Bi3SbV4O16 (P2), -0.8% biaxial strain in the (100) plane | r2SCAN meta-GGA (remark: doubtful) | hole mass (harmonic mean over directions) 1.345 m_e
TiWN (P4/nmm) | DFT (PBEsol) | calculated band gap 0.00 eV
C$_{22}$H$_{12}$N$_2$O$_2$S (P$\bar{1}$, triclinic), under 0.5 GPa pressure | HSE06+D3(BJ) (remark: doubtful) | mean electron effective mass 4.63 electron masses
RhCu intermetallic (Pm$\bar{3}$m, cubic) | DFT (PBEsol) | formation energy 0.18 eV per atom
cadmium tin bromide CdSnBr$_6$ (R$\bar{3}$, rhombohedral) | DFT (PBEsol) | median energy of the optical transitions 5.287 eV
C12H30I4N2 (C2/m), at 1.5 GPa | DFT (PBEsol) | volume 10.1 Å³ per atom [measured: C12H30I4N2 (C2/m) at ambient pressure: volume = 11.72 Å³/atom (295 K, diffraction)]
In$_4$SbAs$_3$Si$_4$S$_4$ (R3m, rhombohedral) | DFT (PBEsol) | volume 24.3 Å³ per atom
Sc2FeAg (P4/mmm) | PBEsol+SOC | calculated band gap 0.00 eV
V$_{10}$Ru intermetallic (C2/m, monoclinic), (001) plane strained biaxially by -2% | r2SCAN meta-GGA | density of states within about 0.4 eV of the Fermi level 1.252 states/eV per atom | energy relative to the unstrained cell 5.871 meV/atom | mean in-plane stress, positive in tension -3.599 GPa
FeIr$_3$ intermetallic (Cmcm, orthorhombic) | SCAN+rVV10 | net magnetic moment 0.00 μB per atom
TiCo$_4$Pt intermetallic (F$\bar{4}$3m, cubic) | PBEsol+DMFT | largest lasting moment of a d shell in the paramagnet 0.710 μB | largest instantaneous moment of a d shell 1.611 μB | mass enhancement of the quasiparticles 2.032
cadmium zinc mercury telluride CdZn$_2$HgTe$_4$ (I$\bar{4}$, tetragonal) | r2SCAN meta-GGA | calculated smallest direct gap 0.933 eV
Ta8NiC4S8 (R-3m), -0.5% biaxial strain in the (0001) plane | DFT (PBEsol) | calculated band gap 0.00 eV
CuSn2Sb3 (Cm), -1% biaxial strain in the (001) plane | r2SCAN meta-GGA | density of states within about 0.4 eV of the Fermi level 0.200 states/eV per atom | energy relative to the unstrained cell 2.245 meV/atom | mean in-plane stress, positive in tension -1.062 GPa
LaYMn$_2$Al$_6$ intermetallic (Fm$\bar{3}$m, cubic) | r2SCAN meta-GGA | formation energy -0.24 eV per atom
BaGe$_3$Te$_4$ (Pm, monoclinic) | evGW0@r²SCAN | calculated band gap 0.91 eV